DFT results

[HSEsol] Ba1 Ca1 N2 Zn1 (space group Cmcm, orthorhombic): calculated E_g = 1.5 eV
[r²SCAN] Gd1 P2 Pd2 (space group I4/mmm, tetragonal): calculated E_g = 0.0 eV
[PBE+D2] 3R-MoSSe (space group R3m, rhombohedral), sheet, 1L: calculated E_g = 1.7 eV; vs experiment: MoSSe (P3m1): optical gap = 1.78 eV (film, 1 layer, 0 K, photoluminescence of the neutral exciton)
[GGA-PBE] zirconium monogermanide (space group Fm3̄m, cubic), (001) slab, 16.2 Å thick: calculated E_g = 0.0 eV; vs experiment: bulk ZrGe (Pnma): band gap = 0 eV (metallic, no gap)
[r²SCAN] wurtzite indium arsenide (space group P6₃mc, hexagonal), (101̄0) slab, 11.2 Å thick: calculated E_g = 0.9 eV; vs experiment: InAs (wurtzite, P63mc): band gap = 0.48 eV (nanostructure, 10 K, polarized photocurrent spectroscopy)
[HSE06@PBE] Ge3 S2 Se2 Sn1 (space group Pm, monoclinic): calculated E_g = 1.5 eV
[TPSS] Ge6 Pb5 Si8 Sn1 (space group Pm, monoclinic): calculated E_g = 0.0 eV
[HSE06@PBE] As1 In3 P2 (space group P3m1, trigonal), (112̄0) slab, 4.2 Å thick: calculated E_g = 2.3 eV
[HSE] rock-salt cesium bromide (space group Fm3̄m, cubic), (001) slab, 7.2 Å thick: calculated E_g = 5.3 eV; vs experiment: bulk CsBr (CsCl type, Pm-3m): band gap = 7.3 eV (mostly low-temperature values)
[GGA-PBE] Ge1 Si2 Sn1 (space group R3m, rhombohedral), (112̄0) slab, H-terminated 8.2 Å slab: calculated E_g = 1.3 eV
[BLYP] Ru2 Si3 W1 Zr3 (space group Amm2, orthorhombic), (010) slab, 5.9 Å thick: calculated E_g = 0.0 eV
[r2SCANh] B6PN5, sheet: calculated E_g = 4.4 eV